When monoclinic Cu$_2$SiS$_3$ (space group Cc) (+3% biaxial strain in (001), no Poisson relaxation) is calculated with HSE06, the calculated band gap is 2.27 eV. Experimentally, unstrained Cu2SiS3 (Cc) has a band gap of 2.56 eV (powder).
We ran HSE06 on Zr$_2$CaTeO$_8$ (space group Cmmm) (+3% biaxial strain in (001), no Poisson relaxation) and found that its calculated band gap is 3.56 eV.
When NbBiBa$_2$O$_6$ (space group C2/m) (+1.6% [001] uniaxial strain) is calculated with LDA, the calculated band gap is 2.00 eV. Experiment gives NbBiBa2O6 (double perovskite, R-3) a band gap of 2.8 eV (film, 300 K, UV-vis-NIR absorption).
When Al$_3$PtRhRu (space group Amm2) (+3% biaxial strain in (001), no Poisson relaxation) is calculated with PBEsol, the calculated band gap is 0.00 eV.
We ran r2SCAN on Al$_2$In$_4$N$_5$P (space group P3m1) and found that its calculated band gap is 0.00 eV.
We ran HSE06 on wurtzite magnesium selenide (space group P6$_3$mc) (-2.4% equibiaxial strain in (10$\bar{1}$0)) and found that its calculated band gap is 3.66 eV. In the lab, unstrained MgSe (zincblende, F-43m) shows a band gap of 4.0 eV.
When ordered Ga$_{0.6}$Al$_{0.4}$As$_{0.6}$P$_{0.4}$ (space group Cm) (+0.75% [001]/[010] shear strain) is calculated with GW (G₀W₀@PBEsol), the calculated band gap is 1.86 eV.
We ran PBEsol on CuBaAs$_2$ (space group R$\bar{3}$m) and found that its calculated band gap is 0.00 eV.
We ran r2SCAN on Al$_2$GaP$_3$ (space group P3m1) and found that its calculated band gap is 1.87 eV.
When Rb2CuBi (space group Cmcm) is calculated with PBEsol, the calculated band gap is 0.70 eV.
When NaNCO (space group Cmcm) is calculated with PBE0, the calculated band gap is 6.92 eV.
When platinum dioxide (PtO$_2$) (space group P6$_3$mc) (+2% equibiaxial strain in (0001)) is calculated with GW (G₀W₀@r2SCAN), the calculated band gap is 2.45 eV. Experiment gives PtO2 (P-3m1) a band gap of 1.8 eV (nanostructure, quoted from Jin et al.).